Computed values

1. Zn3Al [P4/mmm]: HSE06 (remark: doubtful: it includes the strain energy of another functional's geometry) formation energy from the elements 0.05 eV/atom
2. SrHfV2O8 [P-3m1]: r²SCAN calculated width of the largest electronic gap close to E$_{F}$ 3.545 eV, calculated energy gap between occupied and unoccupied states 3.545 eV
3. dinickel boride (Ni$_{2}$B) [#140]: GGA-PBEsol mean atomic volume 8.5 Å³/atom; vs experiment: volume 8.82 Å³/atom (diffraction)
4. SrCuF$_{4}$ [#140]: mBJ highest spin moment of any atom 0.850 Bohr magnetons
5. Ti$_{8}$N$_{4}$O [#115], neutral missing Ti atom ($\mathrm{v_{Ti}}$) (next to 3 N and 1 O), 26-atom simulation cell, with respect to the elemental phases: HSE06 (remark: doubtful: it includes the strain energy of another functional's geometry) formation enthalpy 2.68 eV
6. Ti$_{6}$N [#162], neutral missing Ti atom ($\mathrm{v_{Ti}}$), 28-atom host supercell, N-rich regime: PET-OMAD-S (machine-learned potential) formation enthalpy 2.04 eV
7. Au$_{5}$Ag$_{2}$ [#15]: HSE06 calculated band gap 0.00 eV
8. Ti$_{3}$Sn [#221], Ga substituting for Ti ($\mathrm{Ga_{Ti}}$), 1-in-24 replacement: SG4 (remark: doubtful: it includes the strain energy of another functional's geometry) energy of substitution -0.44 eV